Q: What does Boltzmann equation in r²SCAN+U give for K4Fe(P3O9)2·4H2O (P-1, #2) (temperature: 100)?
A: The average frequency-normalised phonon broadening at 100 K from r2SCAN+U Boltzmann transport calculations is 3.84 % and the relative contribution of phonon coherences to the lattice thermal conductivity at 100 K (BTE, r2SCAN+U) is 23.70 %.

Q: What does G₀W₀@r²SCAN give for scheelite-type calcium selenate?
A: The calculated difference between the direct and fundamental G0W0 band gaps without excitonic effects is 0.04 eV.

Task: estimate the r²SCAN result for ZrTi3N4 (Cmmm, #65).
Answer: average volume per atom 10.2 Å3/atom

Task: estimate the r²SCAN, harmonic result for K2ZnS2 (Ibam, #72).
Answer: lowest zone-center optical phonon frequency from r2SCAN (imaginary modes shown as negative) 90 1/cm, r2SCAN maximum zone-center phonon frequency without the nonanalytic correction 304 1/cm, lowest cell-doubling phonon frequency (r2SCAN, negative if imaginary) 31 1/cm, wavenumber of the largest imaginary mode at the r²SCAN level (written as negative, 0 if absent) 0 1/cm, maximum phonon wavenumber at the r2SCAN level 314 1/cm and first moment of the normalized r2SCAN phonon density of states 155 1/cm

Task: estimate the r²SCAN+DMFT at 600 K with no U on the anions, paramagnetic, from the conductivity under 0.5 eV result for cubic perovskite strontium nickelate.
Answer: effective plasma frequency ωp from the DMFT optical spectral weight below 0.5 eV 4.69 eV

Q: What does r²SCAN+rVV10 give for wurtzite-stannite copper cadmium tin sulphide?
A: The shear elastic modulus is 25 GPa and the E-modulus is 67 GPa.

Task: estimate the r²SCAN result for manganese distannide (I4/mcm, #140).
Answer: average volume per atom 21.2 Å3/atom
In experiments on it, the volume is 19.94 Å³/atom (157 K, diffraction).

Task: estimate the r²SCAN result for Cu2BeGeS4 (I-4, #82).
Answer: shear elastic modulus 45 GPa and E-modulus 117 GPa

Q: What does evGW0 give for ZnIn2GeP4 (I-42m, #121)?
A: The calculated band gap is 1.85 eV.

Q: What does r²SCAN give for SmMn2 (Cmcm, #63)?
A: The mass density is 7.04 g/cc and the density of states at the Fermi energy is 0.85 per eV per atom.

Task: estimate the r²SCAN result for the (21-34) La3YO6 surface (R-3, #148).
Answer: ionisation energy 4.26 eV

Task: estimate the r²SCAN result for ScB3O6 (C2).
Answer: maximum thickness-extensional electromechanical coupling k_t² 11.6 %, maximum longitudinal piezoelectric stress coefficient 1.05 C/m², maximum effective transverse piezoelectric coefficient e31,f 1.24 C/m², maximum longitudinal piezoelectric voltage coefficient 359.1 mV m/N and piezoelectric d coefficient for hydrostatic loading 18.8 pC/N

Task: estimate the r²SCAN result for NaTi2O4 (Pnma, #62).
Answer: average volume per atom 10.4 Å3/atom
Measurements on it find a volume of 10.51 Å³/atom (diffraction).

Q: What does HSE give for cubic double perovskite PMW?
A: The calculated minimum vertical gap between the valence and conduction bands is 3.83 eV.

Task: estimate the r²SCAN result for the (010) surface of Na6ScTa3Si6O24 (P1).
Answer: surface formation energy 1.07 J/m²

Q: What does HSE give for zinc-blende GeSi?
A: The lattice thermal conductivity along the a axis at 300 K from the Boltzmann transport equation with HSE06 is 136.17 W m-1 K-1, the BTE-calculated LTC along the b axis at 300 K using HSE06 is 136.17 W m-1 K-1, the BTE-predicted c-direction phonon thermal conductivity κph at 300 K in HSE06 is 136.17 W m-1 K-1, the κ-weighted median phonon MFP (HSE06, BTE, 300 K) is 896.0 nm, the mean lattice contribution to the thermal conductivity at 300 K with all elements monoisotopic (Boltzmann equation, HSE06) is 204.05 W m-1 K-1 and the relative contribution of four-phonon processes to the scattering of heat-carrying modes at 300 K, from the Boltzmann transport equation with HSE06 is 11.1 %.